Computed values

We ran HSE06@PBE on Zr<sub>3</sub>Si<sub>3</sub>N<sub>8</sub> [R3] (-4.5% biaxial strain in the (0001) plane) and found that its calculated minimum direct energy gap is 4.106 eV. We ran HSE06 on the tin tungsten oxide SnWO<sub>5</sub> [Pmc2<sub>1</sub>] and found that its calculated minimum direct energy gap is 3.117 eV. When a nanosheet of BiOI (+3% uniaxial strain along a shortest lattice vector, other dimensions held) is calculated with PBE0@PBE, the calculated minimum direct energy gap is 3.360 eV. We ran HSE06@PBE on the sodium tantalum niobium oxide Na<sub>2</sub>TaNbO<sub>6</sub> [Fm-3m] and found that its calculated minimum direct energy gap is 3.793 eV. When the magnesium zinc oxide Mg<sub>3</sub>Zn<sub>4</sub>O<sub>7</sub> [Cm] (Cm order with 48% unlike pairs) is calculated with PBE0@PBE, the calculated minimum direct energy gap is 4.129 eV. When the mercury zinc selenide Hg<sub>2</sub>ZnSe<sub>3</sub> [C2] is calculated with HSE06@PBE, the calculated minimum direct energy gap is 1.688 eV. When Hf<sub>3</sub>SiO<sub>8</sub> [Immm] (-2.25% biaxial strain in the (100) plane) is calculated with GW (G₀W₀@PBE), the calculated minimum direct energy gap is 4.379 eV. When a sheet of GeInSbSe4 is calculated with HSE06@PBE, the calculated minimum direct energy gap is 0.933 eV. When the bismuth indium gallium oxide Bi<sub>2</sub>InGaO<sub>6</sub> [P-6m2] is calculated with RPBE, the calculated minimum direct energy gap is 2.019 eV. When TiSO<sub>5</sub> [Pnma] (+1.6% biaxial strain in the (001) plane, other dimensions held) is calculated with PBEsol, the calculated minimum direct energy gap is 2.133 eV. We ran PBEsol on a nanosheet of indium iodide InI and found that its calculated minimum direct energy gap is 2.068 eV. We ran PBE on CuRb<sub>2</sub>SbCl<sub>6</sub> [P-3m1] and found that its calculated minimum direct energy gap is 1.851 eV. Experimentally, unstrained ZnSnO3 (R-3) has an optical gap of 3.7 eV (at an unstated temperature, by optical absorption). When the zinc tin oxide ZnSnO<sub>3</sub> [R-3] (on the lattice of ZnGeO3) is calculated with PBE, the calculated minimum direct energy gap is 2.005 eV. We ran HSE06@PBE on the strontium aluminum telluride SrAl<sub>2</sub>Te<sub>4</sub> [I422] and found that its calculated minimum direct energy gap is 2.227 eV. When the scandium gallium aluminum oxide ScGaAl<sub>2</sub>O<sub>6</sub> [R3] is calculated with HSE06, the calculated minimum direct energy gap is 6.503 eV. We ran HSE06@PBE on GeSi<sub>3</sub> [P3m1] (+3% biaxial strain in the (0001) plane, other dimensions held) and found that its calculated minimum direct energy gap is 0.714 eV. We ran PBE0 on the lutetium titanium oxide Lu<sub>4</sub>Ti<sub>3</sub>O<sub>12</sub> [R-3] (-1% biaxial strain in the (0001) plane) and found that its calculated minimum direct energy gap is 5.188 eV. When InSbSTe2 [R3m] is calculated with PBE+D3(BJ) (remark: doubtful: the gap is so narrow that the bands may be crossed or inverted), the calculated minimum direct energy gap is 0.226 eV. We ran PBE0@PBE on Hg<sub>2</sub>SO<sub>4</sub> [P2/c] and found that its calculated minimum direct energy gap is 4.812 eV. We ran HSE06@PBE on Cs4MgAs2Cl12 [R-3m] (+1% biaxial strain in the (10-10) plane) and found that its calculated minimum direct energy gap is 4.175 eV. We ran HSE06 on the hafnium zirconium oxide HfZr<sub>4</sub>O<sub>10</sub> [I4/m] (+0.5% biaxial strain in the (100) plane) and found that its calculated minimum direct energy gap is 5.256 eV. We ran HSE03 on the potassium sodium magnesium arsenide KNaMg<sub>2</sub>As<sub>2</sub> [P4mm] (+3% biaxial strain in the (100) plane, other dimensions held) and found that its calculated minimum direct energy gap is 1.273 eV. In experiments on GeO2 (rutile, P42/mnm), the band gap is 4.68 eV (10 K, optical absorption). When ideal β-cristobalite GeO<sub>2</sub> is calculated with GW (G₀W₀@PBE), the calculated minimum direct energy gap is 5.897 eV. When SnGeO<sub>4</sub> [Cmmm] is calculated with revPBE, the calculated minimum direct energy gap is 1.057 eV.